Formula	Symmetry	Case	Functional	Remark	Result	measured
Pb2Si3C5	C2	neutral C vacancy (site 2 of 3), 30-atom cell, from the pure elements	DFT (PBE)	-	formation energy 1.0 eV	-
Hf₃SSe₅	R3	two-dimensional (2D) nanosheet, thickness 1 layer	rSCAN	-	theoretical band gap 1.1 eV	-
CoNiGeSi	P2₁	(001)-oriented surface, 9.2 Å thick film	DFT (PBEsol)	doubtful: it includes the strain energy of another functional's geometry	surface energy 1.3 J/m2	-
HfZrN₂	P-6m2	(11-20)-oriented surface, 4.8 Å thick film	PET-OMat-S (machine-learned potential)	-	surface energy 2.0 J/m2	-
Al5P3Sb2	I-4m2	-	PET-OMat-S+D3(BJ) (machine-learned potential)	-	volume 23 Å³/atom	-
monoclinic In₂Ge₂O₇	-	(110)-oriented surface, 5.2 Å thick film	DFT (LDA)	-	theoretical band gap 1.5 eV	bulk In2Ge2O7 (C2/m): band gap = 4.43 eV
InGaSe₂	P-6m2	lead replacing gallium (PbGa), sublattice concentration 1/8	PBE+D3(BJ)	-	lattice constant a 3.942 Å; lattice constant c 16.37 Å; mean distance from the doped site to its 4 nearest neighbours 2.787 Å; change in volume per atom 2.435 %	-
Fe4Ni	C2/m	-	PET-OMat-S (machine-learned potential)	-	bulk modulus 156 GPa	Fe0.8Ni0.2 (alloy, ε (hcp), P63/mmc): bulk modulus = 171.8 GPa (high-pressure phase, extrapolated to zero pressure, diamond-anvil XRD)
In₂GaSe₃	P1	two-dimensional (2D) nanosheet, thickness 1 layer	r2SCAN+D3(BJ)	-	theoretical band gap 2.2 eV	-
InSbTe3	R3m	sheet, 3 layers	PBE+D4	doubtful	density of states within about 0.2 eV of the Fermi level 0.150 states/eV per atom	-
Fe₃CoPdNi	Amm2	(010)-oriented surface, 7.3 Å thick film	DFT (LDA)	-	density of states within about 0.2 eV of the Fermi level 1.065 states/eV per atom; spin polarisation near the Fermi level -70.84 %; largest spin moment on one atom 2.959 μB	-
MgCdTe₂	R3m	(11-20)-oriented surface, 9.3 Å thick film	r2SCAN+rVV10	-	ionization energy 5.9 eV	-
LiBO₂	I-42d	neutral hydrogen interstitial (Hᵢ), 32-site supercell	PBEsol+D3	-	theoretical widest gap near the Fermi level 2.546 eV; theoretical gap between filled and empty levels 1.669 eV	undoped LiBO2 (P21/c): optical gap = 7.56 eV (vacuum-UV transmission cutoff)
Y₂Sc₂Al₃N₇	R-3m	-	DFT (PBE)	-	theoretical widest gap near the Fermi level 0.368 eV; theoretical gap between filled and empty levels 0.368 eV	-
CdI2-type HfSe₂	-	-	PBE+D3(BJ)	-	lattice constant a 3.718 Å; lattice constant c 6.087 Å; density 7.667 g/cm³; mean distance to the nearest neighbour 2.670 Å; mean distance from Hf to its 6 nearest neighbours 2.670 Å	a = 3.748 Å (CdI2 type), density = 7.46 g/cm³
Zn₅S₄Te	I-4m2	iodine replacing sulfur (IS) (site 1 of 2), 25% I doping	DFT (PBEsol)	-	lattice constant a 3.973 Å; lattice constant c 30.23 Å; mean distance from the doped site to its 4 nearest neighbours 2.899 Å; change in volume per atom 14.56 %	-
ZnCdGeSiO₆	R3	-	MACE-MPA-0 (machine-learned potential)	-	shear modulus (Hill average) 46.08 GPa; Young's modulus (Hill average) 117.0 GPa; elastic constant C11 303.4 GPa; elastic constant C12 119.9 GPa; elastic constant C13 16.27 GPa; elastic constant C33 71.64 GPa	-
TiMo₂RuN₂	Imm2	(100)-oriented surface, 6.3 Å thick film	DFT (PBEsol)	-	mean distance to the nearest neighbour 2.047 Å; distance between the film's outermost nuclei 4.562 Å; shortest distance between two atoms 1.998 Å	-
InGaAl₂Sb₄	Amm2	tin replacing gallium (SnGa), sublattice concentration 1/4	SCAN	doubtful: it includes the strain energy of another functional's geometry	substitution energy 0.8 eV	-
CaF₂	Pnma	neutral oxygen interstitial (Oᵢ), 24-site supercell, μ_Ca at the Ca-rich limit	MACE-MPA-0 (machine-learned potential)	-	formation energy 2.6 eV	-
YScO₃	R3c	(11-20)-oriented surface, 5.5 Å thick film	DFT (LDA)	-	electron affinity 3.0 eV	-
L12 LaPd₃	Pm-3m	neutral interstitial palladium (Pdᵢ), 32-site supercell, μ_Pd at the Pd-rich limit	WC	doubtful: it includes the strain energy of another functional's geometry	formation energy -0.8 eV	-
TiSn₃O₈	P3m1	-	optB88-vdW	doubtful: it includes the strain energy of another functional's geometry	formation energy -1.6 eV/atom	-
Cs₂PtBr₆	-	(110) surface slab, around 8 angstroms thick, outermost bromine swapped out for fluorine	DFT (PBEsol)	-	mean distance to the nearest neighbour 2.467 Å; height between the outermost atoms 5.553 Å; distance from a replaced site to the nearest atom of the rest of the film 2.005 Å	-